Simulation summary

aluminum orthoniobate (AlNbO4) (#44), +3% (001) biaxial strain by GGA-PBE → volume 17.2 Å³ per atom
tungsten triselenide (WSe3) (#130), -2% (001) biaxial strain by HSE → computed smallest direct gap 0.694 eV
ordered Hf0.5Ti0.5O2 (#26) by r²SCAN (remark: doubtful: two programs disagree under PBEsol) → static dielectric constant 16.0 [lab value: Hf0.5Ti0.5O2 (Pbcn): static permittivity 33.3 (ceramic, quenched (high) form)]
MgY4ScOs2 (R-3m) by PET-OMat-S (machine-learned potential) → volume 22.5 Å³ per atom
InAl5N6 (#156), -1.6% (0001) biaxial strain by LDA → energy relative to the unstrained cell 8.215 meV/atom, mean in-plane stress, positive in tension -7.145 GPa
Mg2CdGe3O6 (#8), external pressure of 6 GPa by GGA-PBEsol → lattice constant a 13.12 Å, lattice constant b 2.985 Å, lattice constant c 7.534 Å, density 5.352 g/cm³, mean distance to the nearest neighbour 1.945 Å, shortest distance from Ge to its first shell of neighbours 1.851 Å
AgLi3H8N4 (#82) by GGA-PBEsol (remark: doubtful) → hole mass (harmonic mean over directions) 2.507 m_e
InAlO3 (#194), -1.5% (0001) biaxial strain by LAK → computed band gap 3.33 eV
In3GaSe2S2 (P3m1), +3% biaxial strain in the (0001) plane by LDA → volume 26.3 Å³ per atom
MgZnHf2O6 (R3) by HSE06@PBE → computed smallest direct gap 6.656 eV
Zn2GeSiN4 (#4), under uniaxial strain of -1% in the [100] direction by GGA-PBE → energy relative to the unstrained cell 1.000 meV/atom, uniaxial stress, positive in tension -2.749 GPa
Zn5S4Se (R3m) by PET-OMat-S (machine-learned potential) → volume 20.9 Å³ per atom
IrPtSi2 (Pmn21), on the lattice of IrNiSi2 by GGA-PBEsol → density of states at the Fermi level 0.124 states/eV per atom
HfZr2NbO8 (Pmm2), +1.5% uniaxial strain along [100] by PET-MAD-S 1.6 (machine-learned potential) → energy relative to the unstrained cell 2.089 meV/atom, uniaxial stress, positive in tension 3.966 GPa
ferroelectric lithium metatantalate, under uniaxial strain of +1.6% in the [0001] direction by GGA-PBE → energy relative to the unstrained cell 1.744 meV/atom, uniaxial stress, positive in tension 3.420 GPa
SbP4TaO10 (Pc), -1.5% biaxial strain in the (010) plane, other dimensions held by HSE06+D3(BJ) → computed smallest direct gap 2.647 eV
Cs2FBr (#166), constrained to the Cs2FCl lattice by GGA-PBE → mean distance to the nearest neighbour 3.197 Å, mean distance from the Br site to its 6 nearest neighbours 3.522 Å
PbCdI4 (#166) by r²SCAN+rVV10 → volume 38.9 Å³ per atom
CdZnF4 (I41/amd) by SevenNet-0 (machine-learned potential) → volume 12.2 Å³ per atom
Sr2TiNbO6 (#123), under uniaxial strain of +1.2% in the [001] direction by PET-MAD-S 1.6 (machine-learned potential) → volume 12.7 Å³ per atom
FeZrO3 (#148) by SevenNet-0 (machine-learned potential) (remark: not the ground state) → lowest optical phonon at the zone centre (negative if imaginary) 120.2 cm⁻¹
D022 VNi3 (#139) by optB88-vdW → computed band gap 0.00 eV
SnPt2Te6, sheet by HSE → computed band gap 0.85 eV
NbReB4 (#187) by r²SCAN+rVV10 → density of states within about 0.4 eV of the Fermi level 0.273 states/eV per atom
ZrVTe8 (#89), under uniaxial strain of -0.5% in the [110] direction by GGA-PBEsol → net magnetic moment 0.07 μB per atom
bismuth sulphide (Bi2S3), nanosheet, +2% equibiaxial in-plane strain by r²SCAN → mean distance to the nearest neighbour 2.798 Å, height between the outermost atoms 6.455 Å, shortest distance from S to its first shell of neighbours 2.746 Å, longest distance from S to its first shell of neighbours 3.005 Å
wurtzite boron monophosphide by r²SCAN → volume 11.7 Å³ per atom [lab value: BP (F-43m): volume 11.68 Å³/atom (diffraction)]
TaVO5 (#11), -3% (010) biaxial strain by PET-OMat-S (machine-learned potential) → volume 12.8 Å³ per atom [lab value: unstrained TaVO5 (Pnma): volume 16.19 Å³/atom (diffraction)]
anti-CdCl2-type dicesium oxide by revPBE+D3(BJ) → hole mass (harmonic mean over directions) 2.463 m_e
SnSb (P6/mmm) by vdW-DF-cx → volume 27.7 Å³ per atom [lab value: SnSb (Fm-3m): volume 28.79 Å³/atom (diffraction)]
HfGe2SiO8 (#10) by GGA-PBEsol → mean distance from the Ge site to its 6 nearest neighbours 1.907 Å
NbTaN2 (P-6m2) by MS2 → density of states within about 0.2 eV of the Fermi level 0.049 states/eV per atom